Calculated properties

| compound | symmetry | system | lab value | functional | computed electronic band gap [eV] |
|---|---|---|---|---|---|
| Ga₇P₃As₂Sb₂ | R3m, no. 160 | applied [11-20]–[0001] shear of +3.6% | - | HSE06 | 0.3 |
| NaBrF₂ | P6₃/mmc, no. 194 | - | - | CAM-B3LYP+SOC | 6.1 |
| ZrSi₂C₃ | Imm2, no. 44 | under biaxial strain of -2.4% in the (100) plane | - | B3LYP | 1.5 |
| AlNiCoTi | F-43m, no. 216 | - | - | LDA | 0.0 |
| InSb | - | under biaxial strain of +4.5% in the (111) plane | unstrained InSb (F-43m): band gap = 0.16 eV | WC | 0.0 |
| AgCuAl4 | P4/mmm | - | - | rev-vdW-DF2 | 0.0 |
| ZnAgSbO₄ | I-4, no. 82 | - | - | DD-r2SCANH | 3.4 |
| ZnMg₂Ba₃ | P4/mmm, no. 123 | - | - | HISS+SOC | 0.0 |
| AlGa₂N₃ | I-4m2, no. 119 | -2.25% (110) biaxial strain, out-of-plane dimension fixed | AlGa2N3 (alloy, P63mc): band gap = 4.09 eV (film, photoluminescence peak) | DD-RSH-CAM | 4.7 |
| MgOCl | C2/m | - | - | HSE06+D3 | 4.9 |
| Be₂Si₂P₃Sb | C2, no. 5 | - | - | HISS+SOC | 1.6 |
| kesterite-type SnNiCu₂S₄ | - | - | SnNiCu2S4 (phase not stated): optical gap = 1.35 eV (direct, Cu-rich and Ni-poor film, Tauc plot) | LDA | 0.0 |
| Sn₂Ru₃Nb₂ | R3m, no. 160 | - | - | B3LYP+SOC | 1.1 |
| Al4PAs2Sb | I-42m | - | - | HSE06 | 1.8 |
| InHf₂C MAX phase | - | at p = 16 GPa | InHf2C (211 MAX phase, P63/mmc) at ambient pressure: band gap = 0 eV (a metal, no gap) | HISS | 0.0 |
| Hf4Se4TeS3 | P3m1 | - | - | HSE03 | 0.9 |
| ScSr₂O₃Cl | P4/nmm, no. 129 | ε_[110] = -3%, uniaxial | - | HSE06 | 5.4 |
| TaTiB₂ | Amm2, no. 38 | - | - | HSE06 | 0.0 |
| arsenopyrite-type FeAsTe | - | -3% [010] uniaxial strain, lateral dimensions fixed | - | r2SCAN | 0.9 |
| In₄Se₅S | Cm, no. 8 | ε_[010] = +2.4%, uniaxial | - | HSE06+D3(BJ) | 0.9 |
| In₂CoPd | Fm-3m, no. 225 | - | - | PBEsol+SOC | 0.0 |
| GaIrTiZn | F-43m, no. 216 | - | - | vdW-DF3-opt1 | 0.3 |
| ZnCd₃Se₄ | I-42m, no. 121 | - | - | HISS | 2.1 |
| RbKNaTiOF5 | Imm2 | - | - | r2SCANh | 5.6 |
| Y3Sc2In2N7 | I4/mmm | - | - | HSE06 | 1.3 |
| TaHfN | Pmn2₁, no. 31 | cell parameters taken from HfZrN | - | HSE06 | 0.0 |
| ZnMgTe₂ | R3m, no. 160 | under biaxial strain of +1.5% in the (0001) plane | - | HSE06 | 2.1 |
| CaSrCs₂As₂ | P-4m2, no. 115 | - | - | r2SCAN+D3(BJ) | 1.7 |
| AgBa₄NaC₂O₁₀ | I-42m, no. 121 | at p = 12 GPa | - | r2SCAN+rVV10 | 2.5 |
| CdSr₂I₆ | P-31m, no. 162 | at p = 4.5 GPa | - | r2SCAN+D3(BJ) | 2.5 |
| SnSi₃ | R-3m, no. 166 | +3% (0001) biaxial strain, out-of-plane dimension fixed | - | HSE12s | 0.6 |
| ScGaN2 | Pmm2 | on the lattice of ScInN2 | - | HISS | 2.4 |